MACE-MPA-0 (machine-learned potential) run on ZnV2O6 [Amm2] finished: cell volume per atom = 15.8 Å³/atom; vs expt.: ZnV2O6 (C2): volume 11.07 Å³/atom (diffraction)
PBEsol run on TiNiCu [I4mm] finished: cell volume per atom = 12.4 Å³/atom
BEEF-vdW run on CsKPdCl4 [Pmmm] finished: cell volume per atom = 35.6 Å³/atom
PET-OMAD-S (machine-learned potential) run on SrCAs2 [R-3m] finished: cell volume per atom = 33.3 Å³/atom
r²SCAN run on GePb10C [P3m1] finished: cell volume per atom = 36.2 Å³/atom
AM05 run on Ca3Ag2Ge [P4/mmm] finished: cell volume per atom = 23.7 Å³/atom
r²SCAN+D4 run on InGaSe2 [P3m1], at 0.5 GPa finished: cell volume per atom = 26.6 Å³/atom
MS-B86bl run on AgSn2 [Fm-3m], -0.8% (111) biaxial strain finished: cell volume per atom = 25.3 Å³/atom
PET-OMAD-S (machine-learned potential) run on Li2AuIn [F-43m] finished: cell volume per atom = 16.7 Å³/atom; vs expt.: volume 16.90 Å³/atom (diffraction)
GAM run on Fe2Co3Pd [P4mm] finished: cell volume per atom = 12.5 Å³/atom
HISS run on Zr3Cu4Si2 [P-62m] finished: cell volume per atom = 15.4 Å³/atom; vs expt.: volume 15.55 Å³/atom (diffraction)
SevenNet-l3i5 (machine-learned potential) run on SrCaOTe [P63mc] finished: cell volume per atom = 28.9 Å³/atom